Simulation summary

α-Sn, (001) surface plane, H-terminated 8.3 Å slab
functional: revPBE
calculated band gap E<sub>g</sub>: 0.72 eV
experiment: bulk Sn (Fd-3m): band gap = 0 eV (at an unstated temperature)

In<sub>2</sub>GaSb<sub>2</sub>Bi (Imm2), (010) surface plane, 9.2 Å thick film
functional: PET-MAD-S 1.6 (machine-learned potential)
γ<sub>surf</sub>: 0.44 J/m2

AlNbN<sub>2</sub> (R-3m), (11-20) surface plane, 8.7 Å thick film
functional: DFT (LDA)
DOS within ~0.2 eV of E<sub>F</sub>: 0.206 states/eV per atom

WNb (Cmmm)
functional: WC
DOS within ~0.2 eV of E<sub>F</sub>: 0.585 states/eV per atom
average band velocity magnitude at E<sub>F</sub>: 7.944 10⁵ m/s